Formula & Symmetry & Case & Theory & Remark & Result & experimental value \\
\hline
hexagonal GaInSc$_{2}$Se$_{6}$ & P$\bar{6}$m2 & - & MACE-MPA-0 (machine-learned potential) & - & VRH shear modulus G 12.87 GPa; modulus of elasticity (Hill average) 35.81 GPa; elastic stiffness coefficient c$_{11}$ 73.97 GPa; elastic stiffness coefficient c$_{12}$ 61.83 GPa; elastic stiffness coefficient c$_{13}$ 40.24 GPa; elastic stiffness coefficient c$_{33}$ 69.56 GPa & - \\
trigonal Sn$_{2}$In$_{4}$Au$_{3}$ & P$\bar{3}$m1 & ordering with P$\bar{3}$m1 symmetry, 67% of pairs unlike & PET-OMat-S (machine-learned potential) & - & VRH shear modulus G 14.25 GPa; modulus of elasticity (Hill average) 38.59 GPa; energy relative to the P3m1 ordering -2.558 meV/atom; Voigt-Reuss-Hill Poisson ratio ν$_{VRH}$ 0.354; longitudinal acoustic velocity (polycrystalline average) 2.587 km s⁻¹; aggregate shear-wave velocity V$_{S}$ 1.230 km s⁻¹ & - \\
tetragonal ZnPtHf$_{2}$ & P4mm & - & MACE-MPA-0 (machine-learned potential) & - & VRH shear modulus G 51.21 GPa; modulus of elasticity (Hill average) 136.8 GPa; elastic stiffness coefficient c$_{11}$ 189.0 GPa; elastic stiffness coefficient c$_{12}$ 116.2 GPa; elastic stiffness coefficient c$_{13}$ 118.9 GPa; elastic stiffness coefficient c$_{33}$ 162.2 GPa & - \\
cubic ordered GaSb$_{0.75}$P$_{0.25}$ & P$\bar{4}$3m & at the lattice parameters of In$_{4}$Sb$_{3}$P & PET-OMAD-S (machine-learned potential) & - & VRH shear modulus G 23.25 GPa; modulus of elasticity (Hill average) 50.16 GPa; elastic stiffness coefficient c$_{11}$ 44.75 GPa; elastic stiffness coefficient c$_{12}$ 7.39 GPa; elastic stiffness coefficient c$_{44}$ 26.91 GPa; Voigt-Reuss-Hill Poisson ratio ν$_{VRH}$ 0.079 & - \\
zinc selenide & - & - & DFT (PBEsol) & - & VRH shear modulus G 28.62 GPa; modulus of elasticity (Hill average) 74.83 GPa; elastic stiffness coefficient c$_{11}$ 88.41 GPa; elastic stiffness coefficient c$_{12}$ 52.97 GPa; elastic stiffness coefficient c$_{44}$ 39.46 GPa & shear modulus 29.1 GPa, Young's modulus 67.2 GPa (polycrystal, 298 K, chemical vapour deposited), C11 87.2 GPa (zinc blende), C12 48.81 GPa (cubic, single crystal, 298 K, constant E), C44 40 GPa \\
trigonal Ti$_{2}$MoN$_{3}$ & P$\bar{3}$m1 & - & PET-MAD-S 1.6 (machine-learned potential) & - & VRH shear modulus G 135.0 GPa; modulus of elasticity (Hill average) 347.3 GPa; elastic stiffness coefficient c$_{11}$ 438.3 GPa; elastic stiffness coefficient c$_{12}$ 157.8 GPa; elastic stiffness coefficient c$_{13}$ 214.2 GPa; elastic stiffness coefficient c$_{33}$ 385.1 GPa & - \\
trigonal HgCd$_{3}$STe$_{3}$ & P3m1 & - & PET-OMat-S (machine-learned potential) & - & VRH shear modulus G 13.55 GPa; modulus of elasticity (Hill average) 36.22 GPa; elastic stiffness coefficient c$_{11}$ 55.39 GPa; elastic stiffness coefficient c$_{12}$ 29.99 GPa; elastic stiffness coefficient c$_{13}$ 24.54 GPa; elastic stiffness coefficient c$_{33}$ 63.31 GPa & - \\
monoclinic Ni$_{2}$Co$_{3}$Si$_{10}$ & C2/m & - & PET-OMat-S (machine-learned potential) & - & VRH shear modulus G 54.50 GPa; modulus of elasticity (Hill average) 146.5 GPa; Voigt-Reuss-Hill Poisson ratio ν$_{VRH}$ 0.344; longitudinal acoustic velocity (polycrystalline average) 6.826 km s⁻¹; aggregate shear-wave velocity V$_{S}$ 3.325 km s⁻¹; elastic-constant Debye temperature T$_{D}$ 474.1 K & - \\
LaMnPb2 & I4/mmm & - & PET-OMat-S (machine-learned potential) & not the ground state & VRH shear modulus G 24.18 GPa; modulus of elasticity (Hill average) 61.91 GPa; elastic stiffness coefficient c$_{11}$ 85.78 GPa; elastic stiffness coefficient c$_{12}$ 32.24 GPa; elastic stiffness coefficient c$_{13}$ 35.59 GPa; elastic stiffness coefficient c$_{33}$ 53.62 GPa & - \\
monoclinic SnSi$_{4}$C$_{2}$Ge$_{3}$ & Cm & - & PET-OMat-S (machine-learned potential) & - & VRH shear modulus G 56.20 GPa; modulus of elasticity (Hill average) 140.8 GPa & - \\
hexagonal Sn$_{2}$Fe$_{3}$La & P6/mmm & - & PET-OMat-S (machine-learned potential) & - & VRH shear modulus G 48.03 GPa; modulus of elasticity (Hill average) 119.1 GPa; elastic stiffness coefficient c$_{11}$ 150.2 GPa; elastic stiffness coefficient c$_{12}$ 59.78 GPa; elastic stiffness coefficient c$_{13}$ 30.56 GPa; elastic stiffness coefficient c$_{33}$ 146.1 GPa & - \\
tetragonal ordered Sn$_{0.125}$Si$_{0.875}$ & I$\bar{4}$2m & - & PET-MAD-S 1.6 (machine-learned potential) & - & VRH shear modulus G 48.20 GPa; modulus of elasticity (Hill average) 120.2 GPa; elastic stiffness coefficient c$_{11}$ 126.6 GPa; elastic stiffness coefficient c$_{12}$ 55.66 GPa; elastic stiffness coefficient c$_{13}$ 55.79 GPa; elastic stiffness coefficient c$_{33}$ 125.8 GPa & - \\